NbAu3Zn2 (P4/mmm) | r²SCAN | volume 16.2 Å³ per atom
MgSrPH (R-3m) | r²SCAN | volume 20.9 Å³ per atom
Zn6Mn (R-3m) | r²SCAN | volume 14.8 Å³ per atom
ScAuSrS3 (Pnma) | r²SCAN | volume 21.7 Å³ per atom
NaCsSeCl6 (P312) | r2SCAN+rVV10 | volume 33.2 Å³ per atom
ThK4O4 (C2/m) | r²SCAN | volume 20.9 Å³ per atom
CsI2 (C2/m) | r2SCAN+rVV10 | volume 55.0 Å³ per atom
LaZn3As3 (P63/m) | r2SCAN+rVV10 | volume 24.4 Å³ per atom; vs expt.: LaZn3As3 (Pnma): volume = 21.41 Å³/atom (296 K, diffraction)
Ni2Y2B2CN (P4mm) | r²SCAN | volume 11.7 Å³ per atom
IrRuMn2Ti2Si2 (P-4m2) | r²SCAN | volume 12.7 Å³ per atom
CrInRb2I6 (I4/m) | r2SCAN+U+rVV10 | volume 39.5 Å³ per atom
SnGa3Nb12 (Pmmm) | r²SCAN | volume 17.6 Å³ per atom
Au7AgCu4 (P-1) | r²SCAN | volume 15.7 Å³ per atom
C15H16O4 (P21) | r2SCAN+rVV10 | volume 9.0 Å³ per atom
ZnCuRh2 (C2/m) | r²SCAN | volume 13.2 Å³ per atom
InPd3Sr4 (Pmm2) | r²SCAN | volume 29.6 Å³ per atom
CuZr4Mg (P4/mmm) | r²SCAN | volume 21.3 Å³ per atom
Ag2Mg2Ba (I4/mmm) | r²SCAN | volume 26.6 Å³ per atom
In2MgBa8 (C2/m) | r²SCAN | volume 48.7 Å³ per atom
PdRhSc2 (P4/mmm) | r²SCAN | volume 17.2 Å³ per atom
MgFeZn (Imma) | r²SCAN | volume 15.4 Å³ per atom
LiRbTeCl6 (P312) | r2SCAN+rVV10 | volume 30.1 Å³ per atom
Ga3Pd12Fe (P4/mmm) | r²SCAN | volume 14.6 Å³ per atom
Y2TaIr4Ge3 (P-4m2) | r²SCAN | volume 18.1 Å³ per atom
Pd6NiCr2 (Fmmm) | r²SCAN | volume 14.2 Å³ per atom
Ir2NaRb3O9 (P6_3/mmc) | r²SCAN | volume 15.6 Å³ per atom
TiMg6Y (P4/mmm) | r²SCAN | volume 22.9 Å³ per atom
Tl2GeSe3 (P-1) | r2SCAN+rVV10 | volume 29.0 Å³ per atom
PaTm3Cs3S8 (R-3m) | r2SCAN+rVV10 | volume 29.8 Å³ per atom
BiNa2RbI6 (R3) | r2SCAN+rVV10 | volume 42.0 Å³ per atom
Sc3As2 (Pnma) | r²SCAN | volume 20.6 Å³ per atom; vs expt.: volume = 20.49 Å³/atom (diffraction)
CrWVTi (F-43m) | r²SCAN | volume 14.3 Å³ per atom